Relaxed structures from a DFT study of Mn on Ti's site in Pb2ZrTiO6 (R3m)

They can include metastable forms and reference structures, such as a clean host or a free molecule. Learned potentials proposed many of the starting structures, and made any amorphous part.

A periodic cell (MnO78Pb26Ti12Zr13, charge -1, atomic moments summing to 3.8 μB), relaxed in r2SCAN:
130
Lattice="11.4679 -3.3105 4.7477 8.6009 1.6552 -9.4954 2.867 8.2762 9.4954" pbc="T T T"
O 9.956 2.419 -7.587
Mn 8.601 1.65 -6.312
O 7.173 0.781 -5.302
O 10.016 0.814 -5.315
O 12.893 0.826 -5.321
O 15.77 0.816 -5.298
O 8.611 3.467 -5.263
Pb 11.358 3.285 -4.797
Zr 11.461 0.002 -3.885
Zr 17.229 -0.009 -3.853
Zr 8.599 4.977 -3.841
O 12.984 -0.864 -2.877
O 15.688 -0.876 -2.871
O 17.224 1.745 -2.851
O 5.755 1.756 -2.865
O 11.442 1.756 -2.883
O 12.811 4.071 -2.876
O 18.721 -0.902 -2.802
O 7.074 4.112 -2.838
O 10.123 4.103 -2.848
Pb 8.605 1.656 -2.439
Pb 14.352 1.652 -2.433
Pb 11.475 6.607 -2.45
Ti 14.351 -1.657 -1.496
Ti 5.729 3.312 -1.49
Ti 11.477 3.288 -1.51
Ti 17.208 3.321 -1.494
O 2.842 -0.007 -0.558
O 8.596 0.001 -0.574
O 14.34 0.002 -0.576
O 4.297 2.468 -0.561
O 7.168 2.485 -0.56
O 10.032 2.469 -0.572
O 12.905 2.46 -0.573
O 15.762 2.49 -0.573
O 11.48 4.943 -0.597
O 17.178 4.985 -0.572
O 10.038 7.418 -0.593
O 12.902 7.42 -0.602
O 18.627 2.545 -0.536
Pb 5.731 -0.001 -0.017
Pb 11.482 0.004 -0.024
Pb 17.301 -0.02 -0.033
Pb 8.575 4.945 -0.022
Pb 14.368 4.942 -0.031
Pb 11.487 9.852 -0.027
Zr 8.605 1.643 0.879
Zr 14.356 1.637 0.879
Zr 2.859 1.656 0.89
Zr 11.471 6.544 0.85
Zr 17.197 6.63 0.891
O 11.479 8.305 1.764
O 11.48 -1.552 1.885
O 4.385 0.777 1.878
O 7.086 0.767 1.879
O 10.124 0.77 1.884
O 12.822 0.774 1.88
O 15.859 0.76 1.884
O 2.851 3.406 1.896
O 8.593 3.396 1.876
O 14.353 3.393 1.877
O 20.058 3.46 1.882
O 7.245 5.722 1.879
O 9.94 5.72 1.875
O 12.997 5.71 1.871
O 15.691 5.723 1.878
O 18.722 5.77 1.891
Pb 8.606 -1.666 2.335
Pb 14.338 -1.656 2.326
Pb 5.736 3.31 2.321
Pb 11.476 3.29 2.33
Pb 17.199 3.317 2.325
Pb 8.702 8.297 2.333
Pb 14.243 8.306 2.321
Ti 14.335 4.962 3.249
Ti 5.73 -0.008 3.256
Ti 11.473 -0.007 3.263
Ti 8.603 4.958 3.254
Ti 20.074 4.956 3.253
O 10.036 -0.83 4.193
O 12.912 -0.826 4.184
O 5.745 1.653 4.168
O 11.472 1.653 4.181
O 17.194 1.656 4.19
O 7.169 4.122 4.177
O 10.036 4.116 4.171
O 12.905 4.114 4.17
O 15.769 4.132 4.182
O 18.63 4.14 4.185
O 4.311 4.15 4.174
O 8.598 6.606 4.188
O 14.324 6.616 4.176
O 20.094 6.618 4.202
Pb 8.608 1.657 4.731
Pb 14.325 1.665 4.732
Pb 5.755 6.619 4.72
Pb 17.209 6.635 4.728
Pb 11.463 6.714 4.699
Zr 5.716 3.293 5.622
Zr 11.47 3.325 5.636
Zr 17.209 3.32 5.638
Zr 8.612 8.286 5.622
O 7.242 2.418 6.618
O 15.684 2.435 6.621
O 9.933 2.461 6.626
O 12.999 2.458 6.628
O 5.748 5.06 6.613
O 11.469 5.071 6.629
O 17.183 5.073 6.629
O 4.391 7.395 6.622
O 7.082 7.406 6.628
O 10.118 7.392 6.631
O 12.809 7.404 6.624
Pb 11.476 -0.052 7.128
Pb 8.61 4.972 7.063
Pb 14.343 4.978 7.062
Ti 14.336 1.671 8.004
Ti 5.739 6.613 7.992
Ti 11.468 6.617 7.995
O 14.361 3.335 8.922
O 7.171 5.801 8.929
O 10.032 5.791 8.929
O 12.909 5.801 8.928
O 15.769 5.812 8.929
O 18.641 5.793 8.929
O 12.91 0.898 8.964
Pb 11.47 3.313 9.474
Zr 14.342 4.971 10.377
O 12.822 4.105 11.38
O 8.613 6.727 11.377

A periodic cell (MnO78Pb26Ti12Zr13, charge -2, atomic moments summing to 4.8 μB), relaxed in r2SCAN:
130
Lattice="11.4679 -3.3105 4.7477 8.6009 1.6552 -9.4954 2.867 8.2762 9.4954" pbc="T T T"
O 10.116 2.238 -7.698
Mn 8.582 1.656 -6.239
O 10.052 0.53 -5.292
O 15.688 0.725 -5.333
O 6.895 0.916 -5.285
O 12.849 0.911 -5.32
O 8.817 3.489 -5.289
Pb 11.354 3.319 -4.807
Zr 11.461 -0.002 -3.86
Zr 17.158 0.017 -3.891
Zr 8.58 4.965 -3.855
O 18.792 -0.636 -2.959
O 13.091 -0.741 -2.87
O 5.529 1.743 -2.863
O 11.296 1.762 -2.883
O 17.041 1.774 -2.876
O 7.141 3.94 -2.876
O 12.876 3.947 -2.86
O 10.197 4.254 -2.857
O 15.773 -1.019 -2.836
Pb 11.44 6.618 -2.456
Pb 8.597 1.625 -2.436
Pb 14.325 1.67 -2.443
Ti 14.323 -1.661 -1.489
Ti 5.724 3.316 -1.5
Ti 11.467 3.297 -1.505
Ti 17.192 3.309 -1.502
O 3.009 0.006 -0.605
O 8.699 -0.006 -0.579
O 14.461 -0.004 -0.561
O 7.1 2.364 -0.588
O 12.822 2.354 -0.574
O 18.558 2.424 -0.563
O 4.237 2.601 -0.573
O 9.953 2.578 -0.595
O 15.675 2.605 -0.581
O 11.594 4.937 -0.566
O 17.277 4.971 -0.564
O 9.944 7.293 -0.603
O 12.835 7.534 -0.562
Pb 17.224 -0.091 -0.045
Pb 5.734 -0.015 -0.038
Pb 11.47 -0.016 -0.038
Pb 8.566 4.949 -0.033
Pb 14.349 4.953 -0.031
Pb 11.45 9.922 0.013
Zr 8.595 1.641 0.871
Zr 14.34 1.639 0.88
Zr 2.885 1.689 0.862
Zr 11.457 6.573 0.866
Zr 17.177 6.622 0.89
O 11.212 8.32 1.785
O 11.322 -1.555 1.874
O 7.152 0.658 1.869
O 12.876 0.659 1.871
O 4.46 0.891 1.862
O 10.193 0.913 1.86
O 15.919 0.906 1.889
O 2.693 3.396 1.927
O 8.444 3.387 1.864
O 14.173 3.396 1.854
O 19.877 3.443 1.875
O 9.981 5.612 1.873
O 15.753 5.592 1.894
O 7.279 5.805 1.878
O 13.038 5.868 1.927
O 18.771 5.883 1.883
Pb 8.568 -1.673 2.295
Pb 14.328 -1.674 2.293
Pb 5.746 3.334 2.31
Pb 11.469 3.278 2.318
Pb 17.167 3.314 2.299
Pb 8.691 8.322 2.317
Pb 14.215 8.38 2.304
Ti 5.703 0 3.243
Ti 20.051 4.95 3.25
Ti 8.593 4.971 3.249
Ti 11.447 -0.008 3.255
Ti 14.324 4.973 3.264
O 9.936 -0.692 4.144
O 12.825 -0.915 4.189
O 5.845 1.649 4.17
O 17.347 1.635 4.187
O 11.561 1.659 4.174
O 4.224 4.042 4.182
O 9.962 4.022 4.169
O 15.695 3.952 4.163
O 7.102 4.204 4.177
O 12.845 4.202 4.186
O 18.553 4.24 4.183
O 8.663 6.587 4.193
O 20.173 6.615 4.177
O 14.524 6.515 4.278
Pb 8.567 1.688 4.701
Pb 14.301 1.697 4.711
Pb 5.736 6.621 4.701
Pb 17.167 6.621 4.716
Pb 11.495 6.714 4.703
Zr 5.69 3.302 5.62
Zr 11.442 3.321 5.634
Zr 17.192 3.31 5.63
Zr 8.58 8.258 5.638
O 15.736 2.303 6.604
O 9.964 2.369 6.623
O 7.285 2.558 6.618
O 13.04 2.56 6.624
O 5.574 5.042 6.63
O 11.337 5.066 6.636
O 17.01 5.057 6.626
O 7.117 7.224 6.624
O 4.444 7.514 6.618
O 10.18 7.518 6.628
O 12.888 7.268 6.651
Pb 14.334 4.97 7.046
Pb 11.427 -0.111 7.064
Pb 8.555 4.939 7.052
Ti 14.304 1.661 8.007
Ti 5.721 6.617 7.999
Ti 11.45 6.589 8.001
O 14.476 3.343 8.909
O 7.094 5.683 8.931
O 9.95 5.893 8.927
O 15.652 5.938 8.924
O 12.855 1.047 9.007
O 18.453 5.645 8.993
O 12.806 5.683 8.952
Pb 11.455 3.283 9.454
Zr 14.321 4.961 10.374
O 12.876 3.954 11.364
O 8.488 6.728 11.358

A periodic cell (MnO78Pb26Ti12Zr13, atomic moments summing to 2.9 μB), relaxed in r2SCAN:
130
Lattice="11.4679 -3.3105 4.7477 8.6009 1.6552 -9.4954 2.867 8.2762 9.4954" pbc="T T T"
O 9.928 2.423 -7.572
Mn 8.604 1.653 -6.342
O 7.212 0.848 -5.334
O 12.894 0.833 -5.327
O 15.779 0.819 -5.307
O 9.994 0.852 -5.337
O 8.603 3.259 -5.333
Pb 11.416 3.28 -4.802
Zr 11.463 0.008 -3.884
Zr 17.218 -0.007 -3.865
Zr 8.606 4.952 -3.881
O 12.978 -0.869 -2.884
O 15.688 -0.878 -2.878
O 17.216 1.747 -2.871
O 5.743 1.753 -2.873
O 11.463 1.758 -2.874
O 7.087 4.081 -2.873
O 10.12 4.082 -2.872
O 12.812 4.091 -2.869
O 18.739 -0.893 -2.821
Pb 8.617 1.658 -2.46
Pb 14.337 1.662 -2.44
Pb 11.474 6.618 -2.44
Ti 14.34 -1.654 -1.507
Ti 5.735 3.305 -1.502
Ti 11.474 3.317 -1.501
Ti 17.209 3.309 -1.505
O 2.853 -0.001 -0.565
O 8.604 0.001 -0.575
O 14.331 0.002 -0.582
O 4.295 2.472 -0.561
O 7.167 2.482 -0.57
O 10.039 2.485 -0.57
O 12.903 2.482 -0.572
O 15.768 2.484 -0.578
O 18.642 2.47 -0.577
O 11.469 4.98 -0.563
O 17.208 4.965 -0.573
O 10.049 7.462 -0.566
O 12.895 7.465 -0.568
Pb 17.259 -0.025 -0.052
Pb 5.744 0 -0.031
Pb 11.476 0 -0.038
Pb 8.609 4.963 -0.032
Pb 14.341 4.962 -0.029
Zr 2.862 1.645 0.884
Zr 14.349 1.646 0.875
Zr 8.606 1.653 0.868
Zr 11.473 6.633 0.883
Zr 17.208 6.621 0.879
O 11.471 -1.563 1.878
O 4.382 0.769 1.878
O 7.085 0.777 1.876
O 10.122 0.768 1.877
O 12.823 0.767 1.877
O 15.859 0.77 1.877
O 2.863 3.402 1.875
O 8.608 3.411 1.872
O 14.34 3.408 1.87
O 20.082 3.392 1.872
O 7.255 5.736 1.874
O 12.988 5.749 1.873
O 15.689 5.739 1.872
O 18.733 5.74 1.875
O 9.953 5.755 1.876
O 11.47 8.398 1.923
Pb 8.61 -1.652 2.316
Pb 14.349 -1.649 2.311
Pb 5.739 3.317 2.314
Pb 11.476 3.316 2.314
Pb 17.211 3.304 2.311
Pb 8.649 8.3 2.321
Pb 14.308 8.299 2.322
Ti 5.744 -0.003 3.248
Ti 11.473 -0.002 3.247
Ti 8.606 4.966 3.246
Ti 14.34 4.965 3.242
Ti 20.074 4.962 3.244
O 10.045 -0.847 4.185
O 12.896 -0.848 4.185
O 5.744 1.655 4.172
O 11.471 1.653 4.173
O 17.203 1.655 4.171
O 4.308 4.139 4.171
O 7.17 4.141 4.178
O 10.037 4.132 4.171
O 12.908 4.13 4.169
O 15.773 4.139 4.173
O 18.641 4.134 4.172
O 8.613 6.63 4.17
O 14.327 6.629 4.168
O 20.09 6.617 4.183
Pb 8.608 1.66 4.72
Pb 14.335 1.653 4.717
Pb 5.75 6.622 4.715
Pb 17.197 6.629 4.717
Pb 11.474 6.691 4.689
Zr 5.727 3.305 5.624
Zr 11.473 3.32 5.625
Zr 17.209 3.312 5.626
Zr 8.615 8.283 5.613
O 7.252 2.426 6.621
O 9.946 2.443 6.62
O 12.995 2.439 6.62
O 15.686 2.428 6.618
O 5.736 5.067 6.624
O 11.473 5.07 6.621
O 17.196 5.07 6.617
O 4.395 7.4 6.62
O 7.096 7.411 6.62
O 10.127 7.404 6.617
O 12.814 7.406 6.616
Pb 11.479 -0.049 7.067
Pb 8.619 4.971 7.059
Pb 14.338 4.972 7.058
Ti 14.339 1.652 7.991
Ti 5.742 6.62 7.992
Ti 11.473 6.621 7.988
O 12.902 0.811 8.915
O 14.336 3.307 8.921
O 7.173 5.793 8.922
O 10.036 5.793 8.92
O 12.907 5.793 8.92
O 15.775 5.791 8.92
O 18.651 5.801 8.914
Pb 11.477 3.302 9.461
Zr 14.342 4.964 10.364
O 12.823 4.082 11.369
O 8.618 6.718 11.375
Pb 14.341 4.964 14.174

A periodic cell (MnO36Pb12Ti5Zr6, charge +3), relaxed in r2SCAN with forces of up to 0.16 eV/Å left:
60
Lattice="5.7339 -6.621 -4.7477 -2.867 8.2762 -4.7477 5.7339 6.621 4.7477" pbc="T T T"
O 4.166 2.363 -7.562
Mn 2.875 1.664 -6.279
O 5.713 -1.609 -5.357
O 4.163 0.887 -5.436
O 2.856 3.131 -5.438
O 4.295 5.707 -5.317
O 1.447 5.757 -5.338
O 7.141 5.772 -5.256
Pb 5.78 3.361 -4.76
Zr 5.799 -0.006 -3.859
Zr 2.873 5.042 -3.852
Zr 8.613 5.015 -3.848
O 4.243 -0.918 -2.902
O 7.105 4.028 -2.875
O 1.329 4.127 -2.898
O 4.391 4.111 -2.874
O 1.514 9.042 -2.855
O 4.208 9.078 -2.853
O 7.18 -0.964 -2.832
O 5.676 1.741 -2.848
O 2.869 6.713 -2.816
O 8.598 6.772 -2.837
O 7.293 8.988 -2.805
Pb 5.753 -3.129 -2.478
Pb 2.847 1.623 -2.422
Pb 8.614 1.791 -2.424
Pb 0.117 6.648 -2.447
Pb 5.67 6.627 -2.428
Ti 2.864 -1.662 -1.496
Ti 8.614 -1.663 -1.461
Ti 0.013 3.324 -1.509
Ti 5.724 3.309 -1.496
Ti 2.884 8.317 -1.472
O 7.34 7.477 -0.693
O 2.865 0.012 -0.577
O 1.45 2.526 -0.551
O 10.048 2.481 -0.551
O 5.751 5.009 -0.587
O 1.401 7.501 -0.556
O 4.369 7.514 -0.563
O 8.583 -0.036 -0.509
O 4.3 2.498 -0.522
O 7.154 2.469 -0.537
O 2.868 9.956 -0.549
O 4.315 12.421 -0.536
Pb 5.76 0.136 -0.072
Pb 2.87 4.842 -0.055
Pb 8.581 4.96 -0.002
Pb 5.7 9.945 -0.023
Zr 2.839 1.629 0.915
Zr 8.64 1.637 0.899
Zr 5.659 6.578 0.927
O 2.873 3.394 1.883
O 8.568 3.417 1.863
O 4.2 5.733 1.932
O 7.268 5.77 1.862
O 5.804 8.365 1.872
O 4.363 10.629 1.855
Pb 5.755 3.272 2.301
Pb 5.729 6.616 4.692

A periodic cell (MnO78Pb26Ti12Zr13, charge +3), relaxed in r2SCAN with forces of up to 0.11 eV/Å left:
130
Lattice="11.4679 -3.3105 4.7477 8.6009 1.6552 -9.4954 2.867 8.2762 9.4954" pbc="T T T"
O 9.89 2.413 -7.597
Mn 8.607 1.667 -6.303
O 7.321 0.908 -5.485
O 9.886 0.918 -5.486
O 8.592 3.143 -5.472
O 15.755 0.815 -5.308
O 12.846 0.852 -5.34
Pb 11.509 3.331 -4.755
Zr 8.602 5.053 -3.851
Zr 11.551 -0.037 -3.848
Zr 17.236 -0.011 -3.843
O 15.679 -0.856 -2.88
O 18.77 -0.902 -2.852
O 11.44 1.747 -2.905
O 5.765 1.754 -2.907
O 17.177 1.754 -2.884
O 7.097 4.084 -2.901
O 10.106 4.073 -2.912
O 12.805 4.079 -2.912
O 12.986 -0.905 -2.845
Pb 8.608 1.673 -2.448
Pb 14.387 1.661 -2.437
Pb 11.48 6.638 -2.425
Ti 14.366 -1.65 -1.484
Ti 5.735 3.297 -1.509
Ti 11.457 3.319 -1.508
Ti 17.2 3.307 -1.497
O 2.844 -0.001 -0.559
O 8.619 0.025 -0.598
O 14.364 -0.005 -0.565
O 18.652 2.414 -0.602
O 4.285 2.478 -0.581
O 7.161 2.477 -0.584
O 10.021 2.498 -0.584
O 12.905 2.491 -0.584
O 15.79 2.463 -0.572
O 11.464 4.981 -0.587
O 17.237 4.956 -0.568
O 12.903 7.449 -0.554
O 10.044 7.481 -0.566
Pb 5.71 0.029 -0.039
Pb 11.454 0.023 -0.033
Pb 17.175 0.031 -0.006
Pb 8.619 4.971 -0.044
Pb 14.3 4.99 -0.04
Zr 2.841 1.637 0.897
Zr 8.592 1.666 0.878
Zr 14.321 1.675 0.873
Zr 11.458 6.657 0.896
O 15.868 0.771 1.837
O 11.475 -1.547 1.872
O 4.389 0.809 1.87
O 7.079 0.759 1.873
O 10.116 0.779 1.859
O 12.825 0.784 1.881
O 2.905 3.407 1.86
O 8.579 3.426 1.871
O 14.377 3.426 1.881
O 20.08 3.422 1.888
O 9.953 5.738 1.862
O 12.96 5.714 1.856
O 7.278 5.81 1.864
O 15.638 5.832 1.865
O 18.718 5.764 1.884
O 11.465 8.432 1.888
Pb 8.628 -1.623 2.322
Pb 14.297 -1.622 2.323
Pb 5.712 3.277 2.303
Pb 11.459 3.345 2.284
Pb 17.174 3.311 2.313
Pb 8.481 8.172 2.251
Pb 14.493 8.208 2.26
Ti 11.467 0.017 3.242
Ti 8.596 4.964 3.242
Ti 14.323 4.978 3.244
Ti 5.749 0.005 3.251
Ti 20.071 4.988 3.256
O 8.643 6.667 4.144
O 14.27 6.678 4.139
O 10.024 -0.816 4.175
O 12.895 -0.813 4.187
O 5.729 1.66 4.173
O 11.456 1.668 4.159
O 17.185 1.661 4.157
O 4.292 4.138 4.182
O 10.025 4.149 4.177
O 7.148 4.176 4.169
O 12.896 4.158 4.175
O 15.777 4.194 4.173
O 18.63 4.166 4.176
O 20.058 6.63 4.193
Pb 8.616 1.627 4.704
Pb 14.337 1.611 4.704
Pb 5.665 6.582 4.702
Pb 11.478 6.61 4.73
Pb 17.306 6.583 4.693
Zr 5.76 3.317 5.627
Zr 11.469 3.325 5.597
Zr 17.18 3.302 5.609
Zr 8.536 8.245 5.642
O 7.276 2.446 6.634
O 9.994 2.369 6.618
O 12.938 2.362 6.617
O 15.659 2.462 6.631
O 5.717 5.065 6.628
O 11.471 5.084 6.591
O 17.289 5.062 6.62
O 4.379 7.387 6.624
O 7.085 7.398 6.637
O 10.132 7.424 6.581
O 12.806 7.429 6.569
Pb 11.474 0.186 7.001
Pb 8.582 4.966 7.066
Pb 14.358 4.959 7.072
Ti 14.341 1.646 7.992
Ti 5.717 6.621 8.009
Ti 11.472 6.656 7.978
O 12.888 0.758 8.89
O 14.308 3.299 8.922
O 7.168 5.789 8.908
O 10.046 5.805 8.912
O 12.914 5.805 8.895
O 15.81 5.752 8.918
O 18.712 5.821 8.9
Pb 11.48 3.416 9.454
Zr 8.614 4.967 10.359
Zr 14.343 4.981 10.375
O 12.802 4.124 11.365
O 8.518 6.725 11.37
Pb 14.338 4.965 14.196

A periodic cell (MnO36Pb12Ti5Zr6, charge +1, atomic moments summing to 2 μB), relaxed in r2SCAN with forces of up to 0.27 eV/Å left:
60
Lattice="5.7339 -6.621 -4.7477 -2.867 8.2762 -4.7477 5.7339 6.621 4.7477" pbc="T T T"
O 4.16 2.508 -7.558
Mn 2.888 1.66 -6.348
O 4.265 0.954 -5.36
O 5.607 -1.643 -5.315
O 2.758 3.26 -5.34
O 4.413 5.673 -5.299
O 1.507 5.86 -5.338
O 7.257 5.916 -5.319
Pb 2.953 -1.574 -4.793
Pb 0.103 3.297 -4.83
Pb 5.732 3.284 -4.81
Zr 5.81 -0.021 -3.873
Zr 2.899 4.962 -3.892
Zr 8.65 4.976 -3.893
O 3.047 -3.188 -2.914
O 7.232 -0.962 -2.853
O 4.191 -0.733 -2.878
O 0.149 1.768 -2.899
O 5.869 1.773 -2.892
O 4.316 3.959 -2.863
O 1.287 4.223 -2.877
O 7.007 4.244 -2.904
O 2.956 6.714 -2.883
O 8.66 6.752 -2.853
O 1.459 8.957 -2.893
O 4.162 9.177 -2.865
O 7.241 8.996 -2.83
Pb 2.928 1.646 -2.504
Pb 8.694 1.676 -2.466
Pb 5.887 6.592 -2.477
Pb 0.087 6.66 -2.458
Pb 5.69 -3.398 -2.45
Ti 8.619 -1.662 -1.503
Ti 2.879 -1.647 -1.514
Ti 0.036 3.318 -1.513
Ti 5.765 3.298 -1.515
Ti 2.916 8.28 -1.51
O 2.806 -0.004 -0.559
O 10.13 2.371 -0.577
O 1.506 2.586 -0.567
O 7.253 2.582 -0.576
O 5.647 4.987 -0.597
O 1.471 7.373 -0.591
O 7.281 7.399 -0.632
O 2.729 9.945 -0.57
O 4.387 12.336 -0.561
O 8.568 -0.011 -0.545
O 4.392 2.403 -0.545
O 4.345 7.557 -0.548
Pb 5.711 0.017 -0.058
Pb 2.953 4.951 -0.06
Zr 5.78 6.624 0.846
Zr 2.844 1.645 0.866
Zr 8.612 1.656 0.857
O 3.048 3.411 1.867
O 7.235 5.664 1.871
O 4.221 5.863 1.869
O 4.314 10.585 1.883
Pb 5.695 3.296 2.274
Pb 5.697 6.605 4.639

A periodic cell (MnO36Pb12Ti5Zr6, charge -1, atomic moments summing to 3.9 μB), relaxed in r2SCAN with forces of up to 0.13 eV/Å left:
60
Lattice="5.7339 -6.621 -4.7477 -2.867 8.2762 -4.7477 5.7339 6.621 4.7477" pbc="T T T"
O 4.273 2.352 -7.575
Pb 2.925 4.931 -7.131
Mn 2.832 1.664 -6.32
O 5.749 -1.637 -5.307
O 4.202 0.753 -5.304
O 3.07 3.484 -5.257
O 7.111 5.698 -5.339
O 1.358 5.752 -5.273
O 4.261 5.989 -5.258
Pb 2.884 -1.55 -4.811
Pb 5.499 3.253 -4.85
Zr 5.734 0.003 -3.89
Zr 8.525 4.869 -3.918
Zr 2.826 4.991 -3.83
O 8.577 6.644 -2.992
O 4.233 -0.928 -2.862
O 5.497 1.762 -2.877
O 2.756 6.777 -2.85
O 4.33 8.923 -2.901
O 1.593 9.211 -2.857
O 7.285 -0.737 -2.846
O 7.135 3.938 -2.813
O 1.392 3.991 -2.824
O 4.424 4.236 -2.829
O 7.304 9.129 -2.803
Pb 2.925 1.659 -2.45
Pb -0.26 6.575 -2.483
Pb 8.648 1.628 -2.444
Pb 5.714 6.712 -2.445
Ti 2.873 -1.657 -1.502
Ti 8.605 -1.652 -1.499
Ti 0.006 3.308 -1.486
Ti 5.747 3.331 -1.504
Ti 2.807 8.248 -1.513
O 2.896 0.02 -0.554
O 8.762 0.021 -0.576
O 4.206 2.592 -0.553
O 9.959 2.588 -0.568
O 4.228 7.347 -0.569
O 7.102 7.501 -0.554
O 3.063 9.934 -0.611
O 4.254 12.501 -0.581
O 7.068 2.346 -0.538
O 1.338 2.426 -0.519
O 5.8 4.939 -0.528
O 1.383 7.576 -0.517
Pb 5.71 9.939 -0.056
Pb 2.912 14.799 -0.063
Pb 5.789 0.025 -0.047
Pb 2.914 4.971 -0.046
Zr 2.87 1.653 0.876
Zr 8.648 1.676 0.872
Zr 5.753 6.642 0.855
O 4.433 10.819 1.849
O 2.675 3.416 1.896
O 8.481 3.407 1.894
O 4.258 5.643 1.851
O 7.276 5.826 1.888
O 5.564 8.381 1.887
Pb 5.792 3.315 2.267

A periodic cell (MnO78Pb26Ti12Zr13, charge -1, atomic moments summing to 3.8 μB), relaxed in r2SCAN:
130
Lattice="11.4679 -3.3105 4.7477 8.6009 1.6552 -9.4954 2.867 8.2762 9.4954" pbc="T T T"
O 9.966 2.377 -7.594
Mn 8.573 1.648 -6.319
O 7.13 0.818 -5.309
O 9.972 0.77 -5.324
O 15.728 0.768 -5.299
O 12.86 0.86 -5.32
O 8.742 3.469 -5.272
Pb 11.286 3.276 -4.83
Zr 11.458 0.002 -3.893
Zr 17.216 -0.003 -3.86
Zr 8.562 4.964 -3.844
O 15.713 -0.944 -2.882
O 13.001 -0.809 -2.876
O 17.149 1.746 -2.859
O 5.657 1.756 -2.863
O 11.336 1.761 -2.899
O 12.835 4.02 -2.853
O 18.73 -0.865 -2.803
O 7.072 4.053 -2.845
O 10.139 4.182 -2.844
Pb 8.629 1.619 -2.45
Pb 11.443 6.585 -2.46
Pb 14.358 1.685 -2.439
Ti 14.318 -1.651 -1.499
Ti 5.716 3.307 -1.487
Ti 11.461 3.292 -1.523
Ti 17.196 3.32 -1.499
O 2.874 -0.008 -0.563
O 8.62 -0.001 -0.583
O 14.398 0.001 -0.577
O 12.863 2.404 -0.592
O 4.251 2.514 -0.557
O 7.121 2.451 -0.558
O 9.988 2.505 -0.584
O 15.723 2.525 -0.578
O 11.516 4.934 -0.588
O 17.194 4.98 -0.569
O 10.004 7.378 -0.61
O 12.882 7.445 -0.602
O 18.591 2.498 -0.544
Pb 5.72 -0.004 -0.023
Pb 11.45 -0.001 -0.024
Pb 17.198 -0.023 -0.024
Pb 8.547 4.927 -0.025
Pb 14.356 4.96 -0.038
Pb 11.465 9.842 -0.043
Zr 11.44 6.543 0.842
Zr 8.585 1.638 0.871
Zr 14.32 1.647 0.874
Zr 2.84 1.652 0.883
Zr 17.183 6.631 0.89
O 11.448 8.306 1.755
O 11.417 -1.557 1.883
O 7.095 0.724 1.872
O 12.823 0.738 1.878
O 4.398 0.824 1.87
O 10.124 0.802 1.876
O 15.859 0.81 1.875
O 2.767 3.398 1.908
O 8.527 3.39 1.869
O 14.293 3.4 1.865
O 19.983 3.455 1.876
O 9.944 5.669 1.869
O 15.696 5.692 1.879
O 7.246 5.755 1.874
O 13.002 5.765 1.87
O 18.721 5.813 1.899
Pb 8.581 -1.668 2.328
Pb 14.34 -1.664 2.318
Pb 5.73 3.283 2.315
Pb 11.446 3.295 2.321
Pb 17.171 3.318 2.319
Pb 8.632 8.323 2.332
Pb 14.175 8.284 2.301
Ti 8.58 4.966 3.249
Ti 14.315 4.96 3.244
Ti 20.049 4.952 3.245
Ti 5.704 -0.017 3.252
Ti 11.455 -0.009 3.263
O 9.996 -0.803 4.187
O 12.875 -0.85 4.186
O 5.789 1.649 4.162
O 11.487 1.655 4.178
O 17.222 1.662 4.177
O 4.275 4.117 4.173
O 7.136 4.148 4.173
O 9.996 4.081 4.164
O 12.867 4.139 4.16
O 15.733 4.102 4.175
O 18.592 4.18 4.187
O 8.602 6.6 4.191
O 14.329 6.609 4.184
O 20.128 6.611 4.195
Pb 8.577 1.679 4.716
Pb 14.305 1.662 4.728
Pb 5.746 6.605 4.715
Pb 17.208 6.632 4.722
Pb 11.461 6.717 4.696
Zr 5.688 3.283 5.615
Zr 11.448 3.329 5.631
Zr 17.185 3.314 5.636
Zr 8.602 8.285 5.619
O 7.241 2.449 6.612
O 9.928 2.436 6.627
O 15.685 2.384 6.609
O 13.001 2.498 6.623
O 5.699 5.054 6.605
O 11.425 5.073 6.627
O 17.117 5.067 6.629
O 4.398 7.426 6.616
O 7.086 7.371 6.618
O 10.122 7.428 6.628
O 12.813 7.385 6.617
Pb 11.489 -0.044 7.12
Pb 8.578 4.963 7.06
Pb 14.318 4.973 7.054
Ti 14.323 1.673 8.005
Ti 5.72 6.607 7.984
Ti 11.452 6.608 7.991
O 14.392 3.351 8.904
O 7.142 5.767 8.921
O 10 5.818 8.922
O 12.88 5.775 8.924
O 18.605 5.759 8.918
O 15.733 5.861 8.932
O 12.871 0.973 8.975
Pb 11.459 3.3 9.467
Zr 14.331 4.968 10.376
O 12.827 4.057 11.362
O 8.559 6.733 11.367
